CaMg5Sb4 (space group P-3m1, no. 164); DFT (PBEsol); softest optical mode frequency at q = 0 (negative if unstable): 45.95 cm⁻¹
Cd3HgSTe3 (space group P3m1, no. 156), -1% uniaxial deformation along [11-20]; Stillinger-Weber (force field); volume per atom: 31 Å³/atom
Hf2TiSSe5 (space group Cm), at 1.5 GPa; rVV10; softest optical mode frequency at q = 0 (negative if unstable): -74.35 cm⁻¹
B1 lead sulphide; rVV10; volume per atom: 27 Å³/atom [lab value: volume = 26.06 Å³/atom (250 K, diffraction)]
Pt2Mo-type MoNi2 (space group Immm, no. 71), -4.5% biaxial (001) strain at constant perpendicular cell length; hybrid DFT (HSE06); softest optical mode frequency at q = 0 (negative if unstable): 192.4 cm⁻¹
Na2AgCl3 (space group Immm); r2SCAN+rVV10; average electron effective mass: 0.39 m0
Hf2TiGeO8 (space group C222, no. 21); GW (G0W0@PBEsol); theoretical minimum direct band gap: 5.111 eV
MnTe (space group Cmc21), +2.4% uniaxial strain along [100]; PBEsol+SOC; magnetic moment per atom: 0.0 μB per atom
Zr3NbPd8 (space group C2/m); PET-MAD-S 1.6 (machine-learned potential); isotropic shear modulus μ (Hill approximation): 44.29 GPa; Young's modulus (Voigt–Reuss–Hill average): 121.0 GPa; Hill-averaged Poisson ratio: 0.366; longitudinal acoustic velocity (polycrystalline average): 4.579 km s⁻¹; polycrystalline shear wave velocity: 2.102 km s⁻¹; θD from the mean sound velocity: 275.3 K
FePdNi (space group I4mm, no. 107); mBEEF; magnetic moment per atom: 1.4 μB per atom
BeCd3Te3Se (space group R3m, no. 160); PBEsol0; theoretical minimum direct band gap: 2.394 eV
CsRb2WO3F3 (space group R3, no. 146); hybrid DFT (HSE06); theoretical bandgap energy: 6.1 eV
Ba2TiSnS6 (space group R-3); DFT (r2SCAN) (remark: doubtful: the cell and its end members may not have kept one structure); ΔH_mix relative to BaSnS3 (R-3c) and BaTiS3 (R-3c): 24.35 meV/atom
B2 ruthenium monoaluminide (space group Pm-3m, no. 221), +0.5% biaxial strain parallel to (110); DFT (r2SCAN); volume per atom: 13 Å³/atom [lab value: unstrained RuAl (Pm-3m): volume = 13.39 Å³/atom (diffraction)]
ordered Mg0.25Cd0.75Te (space group I-42m, no. 121); hybrid DFT (HSE06); theoretical bandgap energy: 1.9 eV
Y4In2O (space group I4/mmm); DFT (PBEsol) (remark: doubtful: the average over energy may be far from the value at the Fermi level itself, and can even change the other way); mean density of states in a window of roughly ±0.2 eV centred on EF: 0.508 states/eV per atom
ordered In0.5Al0.5N (space group P3m1, no. 156), +1% uniaxial deformation along [0001]; DFT (PBEsol); softest optical mode frequency at q = 0 (negative if unstable): 142.1 cm⁻¹; lattice thermal conductivity at 300 K, averaged over x, y and z: 86.55 W/(m K); lattice thermal conductivity perpendicular to the c axis at 300 K: 93.95 W/(m K); lattice thermal conductivity κL along c at 300 K: 71.76 W/(m K); Tr(κL)/3 at 300 K with zero isotopic mass variance: 87.40 W/(m K)
BaSr2Lu4O9 (space group R3); DFT (r2SCAN); formation energy from the elements: -3.5 eV/atom
Sn3GeSi10 (space group R3m); DFT (r2SCAN); formation energy from the elements: 0.1 eV/atom
Co2PdSn4 (space group R-3m); r2SCAN+SOC; mean density of states in a window of roughly ±0.2 eV centred on EF: 0.572 states/eV per atom
IrRh3 (space group P-6m2, no. 187); AM05; volume per atom: 14 Å³/atom
HfRuCoSi (space group F-43m); HSEsol; theoretical bandgap energy: 0.0 eV
CdAlGeN3 (space group P21, no. 4); LMBJ; directional harmonic mean hole mass ⟨1/mh*⟩⁻¹: 1.298 m0
YPd2Al (space group R-3m, no. 166); SCAN; mean density of states in a window of roughly ±0.2 eV centred on EF: 0.488 states/eV per atom; average band velocity magnitude at EF: 6.617 10⁵ m/s
ZnAsS3 (space group C2/m, no. 12); PET-MAD-S 1.6+D3(BJ) (machine-learned potential); volume per atom: 21 Å³/atom
Sb2Se2Te (space group R-3m, no. 166), +4.5% shear deformation between [11-20] and [0001]; rVV10; softest optical mode frequency at q = 0 (negative if unstable): 39.48 cm⁻¹
Pb2SiGeC2 (space group P3m1, no. 156); hybrid DFT (HSE06); volume per atom: 19 Å³/atom
InGaO3 (space group Cmc21, no. 36), -1.5% uniaxial deformation along [100]; HSE06+D3(BJ) (remark: without LO-TO splitting); highest phonon wavenumber at q = 0 (without LO–TO splitting): 750 cm⁻¹
WMo3N4 (space group P3m1); hybrid DFT (HSE06) (remark: without LO-TO splitting); highest phonon wavenumber at q = 0 (without LO–TO splitting): 755 cm⁻¹
elemental tin (space group Fmmm, no. 69); DFT (PBEsol); volume per atom: 26 Å³/atom [lab value: Sn (I41/amd): volume = 27.06 Å³/atom (298 K, diffraction)]
BaMnSO (space group P21/m, no. 11), +2% biaxial (010) strain at constant perpendicular cell length; PBEsol+DMFT; maximum PM-phase persistent d-shell moment: 4.752 Bohr magnetons; maximum short-time (τ = 0) d-shell moment: 4.778 Bohr magnetons
Ti5Pd (space group Cmmm, no. 65), +2% uniaxial deformation along [100]; DFT (PBEsol) (remark: without LO-TO splitting); highest phonon wavenumber at q = 0 (without LO–TO splitting): 270 cm⁻¹